SiC in P6_3/mmc, no. 194 by SCAN → density of states N(E) averaged over approximately E_F ± 0.2 eV 0.093 states/eV per atom
Pd-Au-Cu compound PdAu2Cu in P3m1, no. 156, under an applied pressure of 8 GPa by MACE-MPA-0 (machine-learned potential) → average volume per atom 15.3 Å^3/atom
antifluorite Mg2Ge in Fm-3m, no. 225, constrained to the Mg2Si lattice by GGA-PBEsol → modulus of rigidity (Hill average) 44.78 GPa, Young's modulus (Voigt–Reuss–Hill average) 106.2 GPa, elastic stiffness constant C11 117.5 GPa, elastic stiffness constant C12 25.80 GPa, elastic stiffness constant C44 44.08 GPa, ν_H 0.186; vs measured: unstrained Mg2Ge (Fm-3m): shear modulus = 46.9 GPa (single crystal, isotropic average of measured single-crystal elastic constants), C11 = 117.9 GPa, C12 = 23 GPa (single crystal, 298 K, adiabatic), C44 = 46.5 GPa (sound velocities)
RbKTe3 (rubidium potassium telluride) in Cmc2_1, no. 36 by GGA-PBEsol → lowest Γ-point phonon frequency excluding acoustic modes (imaginary reported as negative) 41.57 cm⁻¹